DFT results

## Ge₃As₂Te₆ (space group No. 166)
r2SCAN+rVV10 results
volume: 27.2 Å³/atom

## ZnCd₄S₅ (space group No. 82)
r²SCAN results
volume: 24.0 Å³/atom

## ZnBaOTe (space group No. 186)
r2SCAN+rVV10 results
volume: 25.4 Å³/atom

## UPtZn (space group Pnma)
r²SCAN results
volume: 19.6 Å³/atom

## Th4C3 (space group R-3m), no spin
r2SCAN+D4 results
volume: 20.6 Å³/atom

## Ti4CdC3 (space group P63/mmc)
r²SCAN results
volume: 12.5 Å³/atom

## tetragonal MoFeSr₂O₆ (space group No. 87)
r2SCAN+U results
volume: 12.3 Å³/atom
measured: MoFeSr2O6 (I4/mmm): volume 12.28 Å³/atom (diffraction)

## Sn₂Al₆Co (space group No. 189)
r²SCAN results
volume: 18.2 Å³/atom

## CuTaO3 (space group C2/m)
r2SCAN0 results
volume: 13.7 Å³/atom

## CaMg₆O₁₇As₄ (space group No. 166)
r²SCAN results
volume: 11.4 Å³/atom

## ZnLa₂O₄ (space group No. 138)
r²SCAN results
volume: 14.1 Å³/atom

## GaCuPd₃ (space group No. 63)
r²SCAN results
volume: 13.9 Å³/atom

## BeBaSiO₄ (space group No. 8)
r²SCAN results
volume: 13.7 Å³/atom

## Zn₂Au₃Ac (space group No. 63)
r²SCAN results
volume: 20.9 Å³/atom

## La₄As₃Se (space group No. 139)
r2SCAN+rVV10 results
volume: 29.1 Å³/atom

## Pt₂YLi₃ (space group No. 164)
r²SCAN results
volume: 16.8 Å³/atom